{"compound": "Al3NiTa2", "space_group": "R-3m, No. 166", "method": "DFT-HSE06", "remark": "without LO-TO splitting", "top zone-centre optical mode [cm-1]": 552}
{"compound": "SrBa2SeO6", "space_group": "Fm-3m, No. 225", "method": "PET-OMAD-S (machine-learned potential)", "remark": "without LO-TO splitting", "top zone-centre optical mode [cm-1]": 712}
{"compound": "Bi2OSeCl2", "space_group": "Cm, No. 8", "method": "rVV10", "volume per atom [Å3/atom]": 25.4}
{"compound": "TiRu2RhAl2", "space_group": "Cmmm", "system": "+1.2% uniaxial strain along [010]", "method": "DFT-r2SCAN", "largest Ru–ligand distance in the first coordination shell [Å]": 2.613, "average lateral strain [%]": -0.323}
{"compound": "PbAlMn", "space_group": "Pnma, No. 62", "method": "DFT-r2SCAN", "remark": "without LO-TO splitting", "top zone-centre optical mode [cm-1]": 303}
{"compound": "AlAuZr", "space_group": "F-43m, No. 216", "method": "DFT-PBEsol", "CBM effective mass [m_e]": 0.30}
{"compound": "K6B2As3P", "space_group": "P1, No. 1", "method": "HISS", "theoretical bandgap [eV]": 2.34}
{"compound": "AuLiF4", "space_group": "I4/mcm, No. 140", "method": "DFT (LDA)", "volume per atom [Å3/atom]": 11.3, "observed": "AuLiF4 (C2/c): volume = 12.22 Å³/atom (diffraction)"}
{"compound": "CaAgCsTe2", "space_group": "I-4m2, No. 119", "method": "DFT-r2SCAN", "volume per atom [Å3/atom]": 37.6}
{"compound": "In2LiAsS2", "space_group": "I-4m2, No. 119", "method": "PET-OMat-S (machine-learned potential)", "enthalpy of formation [eV atom⁻¹]": -0.69}
{"compound": "InSrBaAsO6", "space_group": "F-43m, No. 216", "method": "MACE-MPA-0 (machine-learned potential)", "G_Hill [GPa]": 82.13, "E_Hill [GPa]": 205.5, "elastic stiffness constant C11 [GPa]": 244.9, "elastic stiffness constant C12 [GPa]": 84.22, "elastic stiffness constant C44 [GPa]": 83.34, "ν_VRH": 0.251}
{"compound": "Zn4Hg3Se7", "space_group": "R3, No. 146", "method": "SOGGA", "remark": "doubtful: it includes the strain energy of another functional's geometry", "enthalpy of formation [eV atom⁻¹]": -0.41}
{"compound": "LaBaBS4", "space_group": "C2/m, No. 12", "method": "SCAN", "theoretical bandgap [eV]": 2.43}
{"compound": "Au2ScInSi2", "space_group": "P-6m2, No. 187", "method": "RPA@r²SCAN", "enthalpy of formation [eV atom⁻¹]": -0.35}
{"compound": "Cu2Al3", "space_group": "P-3m1", "system": "+3.6% shear strain between [11-20] and [0001]", "method": "EAM (force field)", "softest optical mode frequency at q = 0 (negative if unstable) [cm-1]": 173.0}
{"compound": "Cd5OS4", "space_group": "I-4m2, No. 119", "method": "DFT-HSE06", "lattice constant a [Å]": 4.081, "lattice parameter c [Å]": 27.93, "mass density [g/cm3]": 5.043, "mean NN distance [Å]": 2.451}
{"compound": "ZrTiNi2Ge2", "space_group": "R3m", "method": "DFT-HSE06", "lattice constant a [Å]": 4.045, "mass density [g/cm3]": 7.098, "mean NN distance [Å]": 2.425, "average distance from Zr to its 4 nearest neighbors [Å]": 2.511}
{"compound": "ZrTa2PdZn2", "space_group": "I4mm", "method": "DFT-HSE06", "enthalpy of formation [eV atom⁻¹]": -0.05}
{"compound": "FeF4", "space_group": "Cmmm", "system": "-0.75% uniaxial strain along [100]", "method": "DFT (LDA)", "remark": "not the ground state", "magnetization M [μB per atom]": 0.00}
{"compound": "PbBrI", "space_group": "P21/m, No. 11", "system": "(100) in-plane biaxial strain of -1%", "method": "r²SCAN+rVV10", "remark": "without LO-TO splitting", "top zone-centre optical mode [cm-1]": 125}
{"compound": "Nb5Ru", "space_group": "P4/mmm", "method": "mBEEF", "volume per atom [Å3/atom]": 16.8}
{"compound": "NbZr2YO8", "space_group": "I-4, No. 82", "method": "SevenNet-0+D3(BJ) (machine-learned potential)", "enthalpy of formation [eV atom⁻¹]": -3.26}
{"compound": "Mg3BN3", "space_group": "P4/mmm", "system": "+3% biaxial strain in the (001) plane, other dimensions held", "method": "DFT-r2SCAN", "remark": "without LO-TO splitting", "top zone-centre optical mode [cm-1]": 1745}
{"compound": "HfAlNaO4", "space_group": "I-4, No. 82", "system": "at the lattice parameters of NaAlVO4", "method": "MACE-MPA-0 (machine-learned potential)", "softest optical mode frequency at q = 0 (negative if unstable) [cm-1]": 134.8}
{"compound": "Sr2KAsO", "space_group": "P4/mmm, No. 123", "method": "r²SCAN+rVV10", "volume per atom [Å3/atom]": 24.9}
{"compound": "Be4KAs3", "space_group": "P4/mmm, No. 123", "method": "PET-MAD-S 1.6 (machine-learned potential)", "enthalpy of formation [eV atom⁻¹]": -0.36}
{"compound": "Ag2RhTi", "space_group": "I4/mmm, No. 139", "system": "under 4.5 GPa", "method": "r²SCAN-L", "mean density of states in a window of roughly ±0.2 eV centred on EF [states/eV per atom]": 0.445, "Fermi-surface average of vF [10⁵ m/s]": 3.872}
{"compound": "BiAlZn2O6", "space_group": "R3, No. 146", "system": "(11-20) in-plane biaxial strain of -2%", "method": "PET-OMat-S (machine-learned potential)", "strain energy [meV/atom]": 6.960, "mean biaxial stress (tension positive) [GPa]": -5.087}
{"compound": "Cu3AsSe4", "space_group": "P-43m, No. 215", "system": "under 0.5 GPa", "method": "DFT-r2SCAN", "remark": "without LO-TO splitting", "top zone-centre optical mode [cm-1]": 216}
{"compound": "BiSeBr", "space_group": "P63mc, No. 186", "method": "PET-MAD-S 1.6+D3(BJ) (machine-learned potential)", "softest optical mode frequency at q = 0 (negative if unstable) [cm-1]": 19.80}
{"compound": "NiPtMoV", "space_group": "Pmmm, No. 47", "method": "DFT-r2SCAN", "electron-phonon coupling strength λ": 0.585, "electron MFP at 300 K [nm]": 4.913}
{"compound": "ordered LuTe0.5S0.5", "space_group": "R3m, No. 160", "method": "DFT-r2SCAN", "enthalpy of formation [eV atom⁻¹]": -1.74}